## Cs2CdGe3S8 (P2_12_12_1)
PBE+D3 results
lattice parameter a: 7.433 Å
unit-cell edge length b: 12.380 Å
unit-cell edge length c: 17.122 Å
lab value: a = 7.419, b = 12.51, c = 17.084 Å (293 K, diffraction, on the paper's own axes)

## rhombohedral lanthanum aluminium oxide
DFT (PBEsol) results
lattice parameter a: 5.353 Å
unit-cell edge length c: 13.049 Å
lab value: a = 3.792 Å (pseudocubic perovskite, single crystal, pseudocubic cell)